1. Cr₄Ni [Fmmm, orthorhombic]: r2SCAN nearest neighbours (Cr–Ni) 2.46 Å, nearest neighbours (Cr–Cr) 2.53 Å
2. HfNi₂Si₂ [I4/mmm, tetragonal]: r2SCAN wavelength (dip in reflectance) 480 nm, reflectance (dip in reflectance) 39 %
3. K₃ScPu₂S₆ [C2/m, monoclinic]: r2SCAN+rVV10 mean Bader basin volume (K) 20.7 Å³, mean Bader basin volume (Sc) 10.6 Å³, mean Bader basin volume (Pu) 20.6 Å³, mean Bader basin volume (S) 31.9 Å³
4. SmZrF₇ [P2₁/c, monoclinic]: r2SCAN shear modulus 31.1 GPa, Young's modulus 76.2 GPa, Poisson ratio 0.23, density 4.37 g/cm³, hydrostatic bulk modulus 44.8 GPa, universal anisotropy index 2.7
5. LiPbInCl₆ [P3̄1c, trigonal]: HSE06 calculated band gap 4.1 eV
6. BaLaAu2 [Pmn21]: r2SCAN quadrupole coupling size (La) 46.6 MHz, highest NQR line (La) 9.98 MHz
7. LiPbUCl6 [P-31c]: r2SCAN+U field gradient Vzz (Cl) 5.81 ×10²¹ V/m², field gradient's asymmetry (Cl) 0.81, quadrupole coupling size (Cl) 11.5 MHz, highest NQR line (Cl) 6.33 MHz
8. NaAcTi₂O₆ [Imm2, orthorhombic]: r2SCAN mean Bader charge (Na) 0.90 e, mean Bader charge (Ac) 2.30 e, mean Bader charge (Ti) 2.33 e, mean Bader charge (O) -1.31 e
9. Ni2Fe3Nb(PO4)6 [R3]: r2SCAN+U shear modulus 59.0 GPa, Young's modulus 155 GPa, Poisson ratio 0.32, density 3.61 g/cm³, hydrostatic bulk modulus 139 GPa, universal anisotropy index 0.13
10. EuMgSi [Pnma, orthorhombic]: r2SCAN magnetisation 1.14 T, spin polarisation at Fermi level 100 %; vs experimental value: saturation moment per atom 2.3 μB (powder, 3 K, vibrating sample magnetometry)
11. Co₂TaGa [Fm3̄m, cubic]: r2SCAN elastic constant (C11) 311 GPa, elastic constant (C12) 173 GPa, elastic constant (C44) 143 GPa
12. C9H11BO4 [P-1]: r2SCAN+rVV10 elastic constant (C45) -5.9 GPa, elastic constant (C46) 6.8 GPa, elastic constant (C56) -0.9 GPa